Within r2SCAN, TiTaNbRu3 [Pmm2] (biaxial ε∥ = -2.25%, (001) plane) is found to have a volume per atom of 15.0 Å^3/atom. In3GaN3As [Amm2] (+4.5% shear, axes [001] and [100]) was studied in PBEsol, where its energy relative to the unstrained structure equals 5.787 meV per atom and its shear component of the stress tensor equals 2.420 GPa. VSnSe4 [P3m1] (biaxial ε∥ = -1%, (0001) plane) was studied in PBE+D3(BJ), where its net magnetization equals 0.18 μB per atom. open-framework Si (Si24) [Cmcm] (-2.25% biaxial strain in the (001) plane, other dimensions held) was studied in PBE, where its lowest ω_opt(Γ) (< 0 if imaginary) equals 49.97 cm-1. NbZrO4 [P4/mmm] (+2.4% uniaxial strain parallel to [110]) was studied in LDA, where its calculated bandgap equals 0.00 eV. Experimentally, unstrained YTaO4 (phase not stated) has a density of 7.5 g/cm³ (Nb-activated phosphor). YTaO4 [P21] (+2.4% biaxial strain in the (001) plane) was studied in PBEsol, where its a equals 5.258 Å, its cell length b equals 5.304 Å, its unit-cell parameter c equals 5.241 Å, its theoretical density equals 7.675 g/cm³, its mean nearest-neighbour (NN) spacing equals 2.042 Å and its shortest Y nearest-neighbour distance equals 2.187 Å. Within HSE06@PBE, Cd2Ta2O7 [Fd-3m] (biaxial ε∥ = -1.5%, (001) plane) is found to have a calculated Eg^dir of 4.125 eV. In the lab, CdSe (zincblende, F-43m) at ambient pressure shows a zone-centre TO phonon of 169 cm⁻¹ (300 K). Within PBEsol, zinc-blende CdSe [F-43m] (at 2 GPa) (remark: without LO-TO splitting) is found to have a maximum zone-center phonon frequency (no LO-TO splitting) of 178 cm-1. Fe2Mn [P-3m1] was studied in PET-OMat-S (machine-learned potential) (remark: not the ground state), where its heat of formation equals 0.07 eV/atom. Within PBE0@PBE, Au2AsPO8 [C2] is found to have a calculated Eg^dir of 4.261 eV. Within PBE, Li2MnV3O8 [R3m] (remark: doubtful: the gap is so narrow that the bands may be inverted) is found to have a hole effective mass (harmonic mean over directions) of 2.465 m_0. InAlN2 [Cm] was studied in PBEsol, where its mean distance between the indium site and the 4 closest atoms equals 2.132 Å. Fe2NiPtB4 [Pm] (biaxial ε∥ = -2%, (001) plane) was studied in PBEsol, where its near-Fermi-level density of states (DOS, window half-width ≈ 0.2 eV) equals 0.392 states/eV per atom, its spin polarization around the Fermi energy equals -38.44 %, its maximum site-projected spin moment equals 0.738 μB, its energy relative to the unstrained structure equals 6.558 meV per atom and its average of the two in-plane principal stresses (tension taken as positive) equals -6.441 GPa. NiAl7 [P-6m2] (+2.25% biaxial strain in the (0001) plane, other dimensions held) was studied in PET-OMat-S (machine-learned potential), where its energy relative to the unstrained structure equals 8.818 meV per atom and its average of the two in-plane principal stresses (tension taken as positive) equals 3.687 GPa. Within MACE-MPA-0 (machine-learned potential), TaNb3O8 [C2/m] (-1% uniaxial strain parallel to [100]) is found to have a volume per atom of 12.2 Å^3/atom. Within r2SCAN, hexagonal Laves phase NbFe2 (biaxial ε∥ = +2%, (0001) plane) is found to have a near-Fermi-level density of states (DOS, window half-width ≈ 0.4 eV) of 0.944 states/eV per atom, a spin polarization around the Fermi energy of 27.26 % and a maximum site-projected spin moment of 2.491 μB. double perovskite Ba2ZnMoO6 (biaxial ε∥ = -0.75%, (001) plane) was studied in MACE-MPA-0 (machine-learned potential), where its energy relative to the unstrained structure equals 0.578 meV per atom and its average of the two in-plane principal stresses (tension taken as positive) equals -0.931 GPa. Within r2SCAN+rVV10, AgInAsCl [P3m1] is found to have a volume per atom of 27.6 Å^3/atom. Experiment gives RhBi (P63/mmc) a volume of 20.55 Å³/atom (diffraction). NiAs-type RhBi [P63/mmc] was studied in PBEsol, where its volume per atom equals 21.8 Å^3/atom. HfTiO4 [Cm] was studied in PBE (remark: doubtful), where its hole effective mass (harmonic mean over directions) equals 4.309 m_0. Within BLYP, ScZr2C3 [I4/mmm] is found to have a near-Fermi-level density of states (DOS, window half-width ≈ 0.2 eV) of 0.362 states/eV per atom. Within PET-OMat-S (machine-learned potential), CdMgS2 [Cm] is found to have a heat of formation of -1.03 eV/atom. InAl3O6 [Cm] (biaxial ε∥ = +1.6%, (001) plane) was studied in HSE06@PBE, where its calculated bandgap equals 4.92 eV. Within PBEsol, LaCuOSe [P4/nmm] (-2% uniaxial strain parallel to [100]) is found to have a static k value of 19.6. Within GFN1-xTB (tight binding), ScB3N4 [Imm2] (under 3 GPa) is found to have a volume per atom of 9.0 Å^3/atom. Within PBEsol, Co4Ag [C2] is found to have a heat of formation of 0.26 eV/atom. Na3CoO3 [I-43m] (-1.5% uniaxial strain parallel to [001]) was studied in PBE, where its maximum site-projected spin moment equals 2.669 μB, its energy relative to the unstrained structure equals 0.657 meV per atom and its uniaxial stress σ (positive in tension) equals -0.797 GPa. Within PBE, Ag2Li3Cl4Br [R3m] is found to have a theoretical density of 3.139 g/cm³, a mean nearest-neighbour (NN) spacing of 2.446 Å, an a of 4.057 Å, a unit-cell parameter c of 51.01 Å and a mean distance between the lithium site and the 4 closest atoms of 2.431 Å. Within MACE-MPA-0 (machine-learned potential), TaCu5 [R-3c] is found to have a heat of formation of 0.16 eV/atom. Within MACE-MPA-0 (machine-learned potential), Sc3Y2N5 [Immm] is found to have a bulk modulus of 187 GPa. ZrOS [I-4m2] was studied in PBEsol, where its heat of formation equals -1.99 eV/atom. Ni3B [Pnma] (+1.2% uniaxial strain parallel to [010]) was studied in PET-OMat-S (machine-learned potential), where its energy relative to the unstrained structure equals 0.805 meV per atom and its uniaxial stress σ (positive in tension) equals 2.254 GPa.